DFT results

GaN₂Sc (P3m1), (112̄0) facet, 8.5 Å thick film by PBEsol → calculated smallest direct gap 1.836 eV
AuCdMg₂ (Fm3̄m), (110) facet, 4.7 Å thick film by PBE+D3(BJ) → work function 3.92 eV
Co3Cu2 (Immm), (001) surface, 6.1 Å film by LDA → density of states within about 0.2 eV of the Fermi level 1.423 states/eV per atom, spin polarisation near the Fermi level -67.75 %, largest spin moment on one atom 1.668 μB
N₃Nb₅V (Cm) by PBE → shortest distance between two atoms 2.045 Å
α-cesium chloride, (110) facet, 17.2 Å thick film by HSE06@PBE → calculated smallest direct gap 5.688 eV [lab value: bulk CsCl (Pm-3m): band gap 8.3 eV]
gamma-gallium selenide (R3m), isolated sheet, 2L by PBE+D3(BJ) → calculated band gap 1.50 eV [lab value: GaSe (R3m): band gap 3.5 eV (film, doped, 1 layer, 77 K, Scanning tunnelling spectroscopy)]
CsTe2O6 (R-3m) by r²SCAN → lattice constant a 7.317 Å, lattice constant c 18.37 Å [lab value: a = 7.292, c = 18.332 Å]
CN₂NbZr₂ (Imm2), (010) facet, 9.0 Å thick film by PBEsol → calculated band gap 0.00 eV
hcp nickel, (0001) facet, 6.1 Å thick film by LDA → net magnetic moment 0.59 μB per atom
GeSi2 (C2/m), neutral Ge vacancy, 36-atom cell, Si-rich by MACE-MPA-0 (machine-learned potential) → formation energy 2.57 eV
La₉Pd₅Pt (P1) by PBEsol → calculated band gap 0.00 eV
aluminum nitride (AlN) (F4̄3m) by PBEsol → volume 10.5 Å³ per atom [lab value: AlN (P63mc): volume 10.43 Å³/atom (diffraction)]
SiGe3 (Imm2), (010) surface, 6.5 Å film, hydrogen-capped by LDA → electron affinity 3.75 eV
Ga₃Lu, (111)-oriented film, with a thickness of about 10 Å by PBE+D3(BJ) (remark: doubtful) → density of states within about 0.2 eV of the Fermi level 0.441 states/eV per atom
geikielite (magnesium titanate) (R3̄), neutral point defect Ti_Mg, supercell size: 40 atoms by PBEsol → mean outward shift of the defect site's first shell of neighbours -0.065 Å, largest shift of a host atom 0.084 Å
In5GaP3As3 (P3m1), Sn substituting for In (site 4 of 5), 1 in 20 by LDA → lattice constant a 4.146 Å, lattice constant c 20.28 Å, mean distance from the doped site to its 4 nearest neighbours 2.561 Å, change in volume per atom 0.425 %
Hg₅Se₂Te₃ (R3m), (112̄0) facet, 4.6 Å thick film by r2SCAN+D3(BJ) (remark: doubtful: it includes the strain energy of another functional's geometry) → surface energy 0.21 J/m²
Al₃N₄Sc (Pm3̄m) by r2SCAN+rVV10 → calculated band gap 2.56 eV
alpha-Sn (Fd-3m), (001) surface, 16.3 Å film, hydrogen-capped by PBE → ionization potential 4.55 eV
3C-silicon carbide, neutral point defect Cᵢ, supercell size: 54 atoms by PBE+D3 → calculated widest gap near the Fermi level 1.347 eV, calculated gap between filled and empty levels 0.000 eV [lab value: undoped SiC (3C, F-43m): band gap 2.39 eV (298 K)]
InAl3As4 (Cm), (010) surface, 10.2 Å film by PBEsol → mean distance to the nearest neighbour 2.465 Å, distance between the film's outermost nuclei 8.919 Å, shortest distance between two atoms 2.418 Å
AgCuInSn (Pmn2₁), (100) facet, 4.1 Å thick film by PBEsol → work function 4.30 eV
K5Cl3Br2 (Immm), (100) surface, 9.0 Å film by PET-OMat-S (machine-learned potential) → surface energy 0.23 J/m²
omega-titanium, (101̄0) facet, 12.9 Å thick film by r²SCAN → surface energy 2.31 J/m² [lab value: Ti (P63/mmc): mean surface energy 1.7 J/m²]
gamma-P3N5 (Imm2), (100) surface, 5.2 Å film by MACE-MPA-0+D3(BJ) (machine-learned potential) → surface energy 2.69 J/m²
Co₂Fe₅ (C2/m), (110) facet, 7.7 Å thick film by MEAM (force field) → surface energy 2.42 J/m²
Nb (Im-3m), (110) surface, 7.0 Å film by WC → density of states within about 0.2 eV of the Fermi level 1.372 states/eV per atom
BN (Fmm2), sheet, 4 layers by HSE03 → calculated band gap 4.75 eV [lab value: BN (hexagonal, P63/mmc): band gap 5.9 eV (monolayer, 298 K, approximate value)]
SnO2 (Cmmm), neutral Sn vacancy (site 2 of 2), under -2.4% of biaxial strain in the (110) plane, 24-atom cell, O-rich by MS2 (remark: doubtful: it includes the strain energy of another functional's geometry) → formation energy 6.48 eV
GeSn (P6₃mc), point defect Sb_Ge, dopant: Sb, 12.5% by PBE → lattice constant a 4.426 Å, lattice constant c 7.286 Å, mean distance from the doped site to its 4 nearest neighbours 2.885 Å, change in volume per atom 3.512 %
Cu₃Sn (P6₃/mmc), (0001) facet, 4.2 Å thick film by LDA → mean distance to the nearest neighbour 2.544 Å, distance between the film's outermost nuclei 2.487 Å, shortest distance between two atoms 2.482 Å
AgAlCuNi (P4mm), (110) facet, 6.2 Å thick film by PBE (remark: doubtful) → density of states within about 0.2 eV of the Fermi level 0.493 states/eV per atom